Mg3Ag4In (space group R-3m), +1% (0001) biaxial strain by vdW-DF2 → volume 20.9 Å³/atom
ordered WSe0.5Te1.5 (space group P-3m1) by PBE (remark: doubtful: it includes the strain energy of another functional's geometry) → formation energy -0.07 eV/atom
MoHfS4 (space group P-6m2) by LDA → density of states within about 0.2 eV of the Fermi level 0.209 states/eV per atom, shear modulus (Hill average) 28.74 GPa, Young's modulus (Hill average) 74.36 GPa, elastic constant C11 183.1 GPa, elastic constant C12 76.42 GPa, elastic constant C13 13.77 GPa
zinc-blende GaP (space group F-43m) by PET-MAD-S 1.6 (machine-learned potential) → Vickers hardness (empirical estimate) 7.415 GPa, longitudinal speed of sound in a polycrystal 5.888 km/s, transverse speed of sound in a polycrystal 3.446 km/s, elastic Debye temperature 417.6 K [measured: nanoindentation hardness 10.9 GPa (load 0.01 N), longitudinal speed of sound 6.33 km/s, transverse speed of sound 3.75 km/s, Debye temperature 446 K (300 K)]
KH2PO3S (space group Cm), -0.5% (010) biaxial strain by PBEsol → electron effective mass 0.45 m_e
rock-salt ScN by optB88-vdW → Poisson's ratio (Hill average) 0.190, longitudinal speed of sound in a polycrystal 9.933 km/s, transverse speed of sound in a polycrystal 6.143 km/s, elastic Debye temperature 895.4 K [measured: Debye temperature 721 K]
Sr3HfTi2O9 (space group P-3m1) by HSE06 → calculated smallest direct gap 4.030 eV
PbGe5 (space group P21), +2% (001) biaxial strain by PBE → mean in-plane stress, positive in tension 1.763 GPa